With PET-OMat-S (machine-learned potential), we obtain for the Ga(Ir) (q = 0) defect (5-fold site) in Y₂Ir₃GaSi₄ (P-4m2, #115) (30-atom cell, from the pure elements) an energy of formation of 1.59 eV.
Calculations on the (010) surface of Cs2Pb2STe2 (C2/m) (10.5 Å film) with r²SCAN yield an E_vac − E_VBM of 3.71 eV.
Calculations on EuFe₂Si₂ (I4/mmm, #139) with GGA-PBEsol (remark: doubtful) yield a density of electronic states g(E) within roughly 0.4 eV on either side of the Fermi level of 1.875 states/eV per atom, a spin polarization ratio near the Fermi energy of 68.10 % and a largest local spin magnetic moment μ_spin of 6.593 μB.
Calculations on the (110) surface of Cs₂Ni₃S₄ (Fmmm, #69) (5.0 Å film) with HISS (remark: doubtful: the cells may differ in a second way, such as a distortion that only some of them made, so their differences needn't come from the stated change) yield an EA of 2.76 eV.
Calculations on Bi2InSbTe6 (Imm2) with MACE-MPA-0 (machine-learned potential) (remark: without LO-TO splitting) yield a highest optical phonon frequency at Γ of 109 1/cm.
Calculations on inverse Heusler Mn₂CoGe with MACE-MPA-0 (machine-learned potential) yield a mean atomic volume of 11.9 Å^3/atom.
Calculations on Mg₄Sc₅Au (P4/mmm, #123) with r2SCAN+SOC yield a density of electronic states g(E) within roughly 0.4 eV on either side of the Fermi level of 0.906 states/eV per atom.
With HSE, we obtain for In₅GaP₂As₄ (P3m1, #156) a computed widest gap in the density of states around EF of 0.461 eV and a computed occupied-unoccupied gap of 0.461 eV.
With HSE, we obtain for the Er(Cd) defect in B1 CdS (1 in 16) a computed widest gap in the density of states around EF of 1.185 eV and a computed occupied-unoccupied gap of 0.000 eV. Experiment gives undoped CdS (P63mc) a band gap of 2.58 eV (at 1.3 K).
Calculations on the V(Au) (q = 0) defect (2-fold site) in ScAuOSe (P2₁, #4) (32-atom cell) with TASK (remark: doubtful) yield a total spin moment per cell of 0.333 μB and a largest local spin magnetic moment μ_spin of 0.089 μB.
With HSE, we obtain for the (100) surface of Cs₂NbCl₄I₂ (I4/mmm, #139) (11.6 Å film) a computed Eg of 0.00 eV.
With DFT-LDA, we obtain for the Bᵢ (q = 0) defect in Ta₃Ru₄Cu (Pmmm, #47) (32-atom cell) a density of electronic states g(E) within roughly 0.4 eV on either side of the Fermi level of 0.571 states/eV per atom.
With HSE06+D3, we obtain for a two-dimensional crystal of ZnTeMoO₆ (P2₁2₁2, #18) (2 layers) a cleavage energy of 0.39 J/m².
With PET-OMat-S (machine-learned potential), we obtain for the V(S) (q = 0) defect (site 4 of 5) in TiMo₃S₅Se₃ (Cm, #8) (24-atom cell, from the pure elements) (remark: doubtful: it includes the strain energy of another functional's geometry) an energy of formation of 3.11 eV.
Calculations on a neutral Ag vacancy (site 3 of 3) in Pt3Ag5 (R-3m) (32-atom cell) with r²SCAN yield a density of electronic states g(E) within roughly 0.4 eV on either side of the Fermi level of 0.387 states/eV per atom.
Calculations on ordered Ag₈Si₀.₅Ge₀.₅ (C2/m, #12) with HSE12s yield a computed Eg of 0.00 eV.
Calculations on the (010) surface of Cs₂Ge₃Te₅ (C2/m, #12) (4.3 Å film) with GGA-PBEsol yield an E_vac − E_VBM of 4.31 eV.
With GGA-PBEsol, we obtain for the (100) surface of WFe₂Ni (I-4m2, #119) (3.6 Å film) a total magnetic moment per atom of 1.10 Bohr magnetons per atom.
With GGA-PBEsol, we obtain for the Mn(Ru) defect in Ru₂Ir₃Zn (P4/mmm, #123) (12.5% Mn) a lattice parameter along the a axis of 2.696 Å, a cell parameter along the c axis of 11.24 Å, a mean distance between the dopant and its 12 nearest neighbours of 2.659 Å and a relative change in volume per atom of -0.605 %.
With r²SCAN, we obtain for AgBSe2 (I-42d) an electron effective mass m* of 0.22 m0.
Calculations on the (100) surface of KNaEuNbO₅ (P4/nmm, #129) (5.6 Å film) with GGA-PBEsol yield an EA of 4.18 eV.
Calculations on PdFe6 (C2/m) with GGA-PBEsol yield a density of electronic states g(E) within roughly 0.4 eV on either side of the Fermi level of 0.934 states/eV per atom, a spin polarization ratio near the Fermi energy of -17.93 % and a largest local spin magnetic moment μ_spin of 2.613 μB.
With GGA-PBEsol, we obtain for IrRh₂Al₃ (P4/mmm, #123) a density of electronic states g(E) within roughly 0.4 eV on either side of the Fermi level of 0.304 states/eV per atom.
Calculations on a neutral Y vacancy (site 1 of 2) in Y2H2ClI3 (P3m1) (32-atom cell) with DFT-LDA (remark: doubtful: the moment doesn't fit the electron count, so bands are partly filled on this k-mesh) yield a total spin moment per cell of 2.538 μB and a largest local spin magnetic moment μ_spin of 0.281 μB.